Formula & Symmetry & measured & Theory & Result \\
\hline
monoclinic LuKRb2F6 & #14 & - & DFT-HSE06 & calculated E$_g$ (direct) 8.38 eV \\
Pb5Bi2S8 & P-3m1 & - & DFT-HSE06 & calculated E$_g$ (direct) 0.93 eV \\
monoclinic silicon monoarsenide & - & band gap = 1.45 eV (powder, diffuse reflectance) & DFT-HSE06 & calculated E$_g$ (direct) 1.64 eV \\
kalsilite (AlKSiO$_4$) & P6$_3$, hexagonal & - & DFT-HSE06 & calculated E$_g$ (direct) 6.43 eV \\
rhombohedral Hf$_2$KSbO$_6$ & R3m, rhombohedral & - & DFT-r2SCAN & calculated E$_g$ (direct) 4.54 eV \\
BI3 & P63/mmc & - & DFT-HSE06 & calculated E$_g$ (direct) 3.42 eV \\
rhombohedral Zn$_2$ScNbO$_6$ (zinc scandium niobium oxide) & R3, rhombohedral & - & DFT-HSE06 & calculated E$_g$ (direct) 5.10 eV \\
orthorhombic Hg$_2$AgTe$_2$I & Imm2, orthorhombic & - & HSE06+D3 & calculated E$_g$ (direct) 0.66 eV; density ρ 7.27 g/cc; decomposition energy (negative if stable) 69 meV/atom \\
orthorhombic plumbous iodide & Pnma, orthorhombic & PbI2 (P-3m1): band gap = 2.5 eV (earlier measurements by other methods) & DFT-HSE06 & calculated E$_g$ (direct) 3.05 eV \\
KSnSeCl & Pmn21 & - & DFT-HSE06 & calculated E$_g$ (direct) 1.36 eV; calculated band gap including spin-orbit coupling 1.31 eV \\
rhombohedral Tl$_2$MnVI$_6$ (thallium manganese vanadium iodide) & R$\bar{3}$, rhombohedral & - & r²SCAN+U & calculated E$_g$ (direct) 2.10 eV \\
monoclinic HgSb$_2$S$_4$ & C2/m, monoclinic & - & DFT-HSE06 & calculated E$_g$ (direct) 2.01 eV \\